Computed values

NaOsF6 in R-3m was studied in HSE06, where its net moment equals 0.4 μB per atom.
Co2NiFe3 in C2/m was studied in WC, where its net moment equals 1.9 μB per atom.
Within PBEsol, FeNiP in P-62m (+1.8% shear strain between [11-20] and [0001]) is found to have a net moment of 0.4 μB per atom.
VSe in P63/mmc (-1.6% biaxial strain in the (0001) plane) was studied in PBEsol (remark: not the ground state), where its net moment equals 1.0 μB per atom.
WRuCoPt in Pmmm (on the lattice of WRuCoNi) was studied in r²SCAN+rVV10, where its net moment equals 0.2 μB per atom.
Within rVV10, CoSr2I6 in C2/m is found to have a net moment of 0.3 μB per atom.
Within rVV10, CrSe2 in Cmcm is found to have a net moment of 0.0 μB per atom.
Within LDA, CrRh2Sn in I4/mmm is found to have a net moment of 0.0 μB per atom.
CrRh4 in I4/m (+1% uniaxial strain along [100]) was studied in AM05+SOC, where its net moment equals 0.3 μB per atom.
Within LDA, Pt6AuMn in Fm-3m (remark: not the ground state) is found to have a net moment of 0.6 μB per atom.
Mn3Rh in Pm-3m (+0.75% biaxial strain in the (001) plane) was studied in HSE06 (remark: doubtful: the cell isn't fully relaxed), where its net moment equals 3.2 μB per atom.
Within LDA+U, EuRhGa in P4/nmm is found to have a net moment of 2.4 μB per atom.
Within LDA, CoPt2Ni in P2/m (+2.4% biaxial strain in the (001) plane, other dimensions held) is found to have a net moment of 0.8 μB per atom.
Within r²SCAN+D3(BJ), SmYO2Br2 in Imma (+1% biaxial strain in the (001) plane, other dimensions held) is found to have a net moment of 0.8 μB per atom.
Experimentally, CoNi (alloy, Fm-3m) has a saturation moment per atom of 1.235 μB (magnetic induction). Within TM, CoNi in Pm-3m is found to have a net moment of 1.2 μB per atom.
Within HSE06, Pt2Co5NiGe4 in Fmm2 (remark: doubtful: the cell isn't fully relaxed) is found to have a net moment of 0.7 μB per atom.